DFT results

With PBE+D3, we obtain for the (100) surface plane of orthorhombic HInO2 (Pmn2_1, orthorhombic) (6.7 Å film) a conduction band minimum below the vacuum level of 5.10 eV.
With PBE+D3, we obtain for the (100) surface plane of beta-gallium oxide (17.9 Å film) a conduction band minimum below the vacuum level of 4.79 eV. Experimentally, it has an electron affinity of 4 eV (single crystal, (100) face, photoemission spectroscopy).
With r2SCAN+D4, we obtain for a sheet of BiSbSeTe2 (R3m) (2 layers) (remark: doubtful) a conduction band minimum below the vacuum level of 4.12 eV.
With rev-vdW-DF2, we obtain for a sheet of α-SnSe (Pnma) (1 layer) a conduction band minimum below the vacuum level of 3.50 eV. In the lab, SnSe (orthorhombic (GeS-type, Pnma)) shows an electron affinity of 4.03 eV ((100) face, photoemission plus optical absorption).
With DFT (PBEsol), we obtain for the (11-20) surface plane of rhombohedral MgZnO2 (R-3m, rhombohedral) (9.0 Å film) a conduction band minimum below the vacuum level of 3.69 eV.
Calculations on the (10-10) surface plane of trigonal Li2HfF6 (lithium hexafluorohafnate) (P-31m, trigonal) (4.3 Å film) with HSE06@PBE yield a conduction band minimum below the vacuum level of 1.03 eV.
With PW91, we obtain for a sheet of Zr2N2ClBr (remark: doubtful) a conduction band minimum below the vacuum level of 4.95 eV.
Calculations on the (100) surface plane of tetragonal zirconia (3.6 Å film) with DFT (PBE) yield a conduction band minimum below the vacuum level of 2.50 eV. Measurements on ZrO2 (phase not stated) find an electron affinity of 2.07 eV.
With DFT-LDA, we obtain for a sheet of AlGa5Te3Se3 (remark: doubtful) a conduction band minimum below the vacuum level of 3.64 eV.
With DFT (PBE), we obtain for the (11-20) surface plane of trigonal Ga3P2As (P3m1, trigonal) (7.9 Å film) a conduction band minimum below the vacuum level of 4.01 eV.
Calculations on the (11-20) surface plane of rhombohedral BeCdSSe (R3m, rhombohedral) (7.7 Å film) with DFT (PBE) yield a conduction band minimum below the vacuum level of 3.71 eV.
Calculations on an ultrathin sheet of P-gold(I) bromide (1 layer) with MS2 yield a conduction band minimum below the vacuum level of 3.19 eV.
Calculations on the (100) surface plane of monoclinic Na4ZrCO6 (C2, monoclinic) (4.7 Å film) with DFT (PBE) yield a conduction band minimum below the vacuum level of 1.71 eV.
Calculations on the (11-20) surface plane of rhombohedral PbCdSSe (R3m, rhombohedral) (4.2 Å film) with DFT (PBEsol) yield a conduction band minimum below the vacuum level of 3.53 eV.
Calculations on the (11-20) surface plane of rhombohedral Sr2OS (R-3m, rhombohedral) (7.9 Å film) with HSE06@PBE yield a conduction band minimum below the vacuum level of 1.78 eV.
With DFT-LDA, we obtain for the (100) surface plane of tetragonal Al5P4As (I-4, tetragonal) (17.6 Å film) a conduction band minimum below the vacuum level of 4.61 eV.
With rev-vdW-DF2, we obtain for the (100) surface of In3Al2As2Sb3 (Imm2) (8.9 Å film) a conduction band minimum below the vacuum level of 4.01 eV.
Calculations on the (100) surface of Na3VO4 (I-42m) (5.0 Å film) with DFT (PBEsol) yield a conduction band minimum below the vacuum level of 1.78 eV.
Calculations on the (001) surface plane of B1 rubidium fluoride (14.4 Å film) with DFT (PBEsol) yield a conduction band minimum below the vacuum level of 0.73 eV.
Calculations on the (010) surface of ZnGeN2 (P21/c) (15.9 Å film) with DFT (PBEsol) yield a conduction band minimum below the vacuum level of 4.35 eV.
Calculations on an ultrathin sheet of rhombohedral tungsten disulfide (2 layers) with LDA+SOC (remark: doubtful) yield a conduction band minimum below the vacuum level of 4.27 eV.
Calculations on an ultrathin sheet of Ga2SeS with RPBE (remark: doubtful) yield a conduction band minimum below the vacuum level of 3.76 eV.
With DFT (PBEsol), we obtain for the (110) surface plane of orthorhombic InGaAlP3 (C222_1, orthorhombic) (5.3 Å film) a conduction band minimum below the vacuum level of 3.51 eV.
Calculations on the (110) surface plane of zinc-blende ZnO (9.8 Å film) with RPBE yield a conduction band minimum below the vacuum level of 4.60 eV. Experimentally, ZnO (P63mc) has an electron affinity of 4.2 eV.
Calculations on the (11-20) surface of ZnSiN2 (R3m) (7.7 Å film) with DFT (PBE) yield a conduction band minimum below the vacuum level of 4.28 eV.
With DFT (PBE), we obtain for the (110) surface of zinc-blende ZnSe (F-43m) (14.2 Å film) a conduction band minimum below the vacuum level of 4.10 eV. When it is measured, the electron affinity is 4.12 eV ((110) face, photoemission ionisation energy minus band gap).
With HSE06 hybrid DFT, we obtain for the (10-10) surface of wurtzite AlN (P63mc) (10.8 Å film) a conduction band minimum below the vacuum level of 2.64 eV. In experiments on AlN (wurtzite, P63mc), the electron affinity is 1.9 eV (298 K).
Calculations on the (010) surface plane of orthorhombic YSc2In2N5 (Imm2, orthorhombic) (4.6 Å film) with PW91 yield a conduction band minimum below the vacuum level of 2.93 eV.
With rev-vdW-DF2, we obtain for an ultrathin sheet of hexagonal Ga2TeSe (P6_3mc, hexagonal) (3 layers) (remark: doubtful) a conduction band minimum below the vacuum level of 5.13 eV.
With r2SCAN+D4, we obtain for an ultrathin sheet of orthorhombic Bi4O4Cl3Br (Amm2, orthorhombic) (2 layers) (remark: doubtful) a conduction band minimum below the vacuum level of 4.72 eV.
Calculations on the (110) surface of CuAlTe2 (I-42d) (4.2 Å film) with WC yield a conduction band minimum below the vacuum level of 3.40 eV.
Calculations on an ultrathin sheet of rhombohedral GeBi2Te4 (R3m, rhombohedral) (1 layer) with DFT-LDA (remark: doubtful) yield a conduction band minimum below the vacuum level of 5.02 eV.